Computed values

compound  space group  system  theory  remark  result  experiment
Cd$_2$Hg$_2$S$_3$Se  #25  (2+2) SL  r2SCAN  -  hole mass (harmonic mean over directions) 0.128 m_e  -
MoReS$_2$SeTe  #6  (1+1) SL  PBE+D3(BJ)  -  density 8.028 g/cm³; mean distance to the nearest neighbour 2.461 Å; lattice constant a 5.647 Å; lattice constant b 3.225 Å; lattice constant c 12.71 Å; β of the conventional cell 98.68 °  -
NbTaW$_4$  #65  (1+1) SL  PBEsol  -  density of states within about 0.4 eV of the Fermi level 0.476 states/eV per atom  -
O$_3$ScY  #156  (1+1) SL  PBE  -  hole mass (harmonic mean over directions) 0.906 m_e  -
GaInSeTe  -  two-dimensional structure, two monolayers stacked with a 180° twist, selenium above indium  HSE06@PBE  -  computed smallest direct gap 0.775 eV  -
RuPtNi2Si4  Pm, monoclinic  -  MACE-MPA-0 (machine-learned potential)  -  elastic Debye temperature 422.1 K  -
InAl3As2P2  Amm2  1 + 1 superlattice  PBE0  -  computed band gap 2.59 eV  -
Ge$_4$NbSi$_4$VW$_2$  #47  (1+1) SL  PET-OMat-S (machine-learned potential)  -  formation energy -0.20 eV per atom  -
CaMg2Sb2  P-3m1  -  r2SCAN  -  volume 28.5 Å³ per atom  volume = 28.51 Å³/atom (diffraction)
MoZr$_2$  #69  -  PBE  -  formation energy 0.07 eV per atom  -
PtSSe  -  two-dimensional structure, bilayer, 180° twist, Se on top of Se  LDA  doubtful  electron affinity 5.13 eV  -
BrIP$_2$Ti$_4$  #187  (1+1) SL  PET-OMat-S (machine-learned potential)  -  bulk modulus 85 GPa  -